We ran MACE-MPA-0 (machine-learned potential) on B1 In3 Sb4 (I-42m) (remark: without LO-TO splitting) and found that its ω<sub>max</sub>(Γ) is 405 cm⁻¹.

We ran PET-OMat-S+D3(BJ) (machine-learned potential) on HP1-SiS<sub>2</sub> (P2<sub>1</sub>/c) (uniaxial [010] strain of +0.8%) (remark: without LO-TO splitting) and found that its ω<sub>max</sub>(Γ) is 594 cm⁻¹. Measurements on unstrained SiS2 (bulk chain structure of edge-sharing tetrahedra, Ibam) find a highest zone-centre phonon of 630 cm⁻¹ (Raman).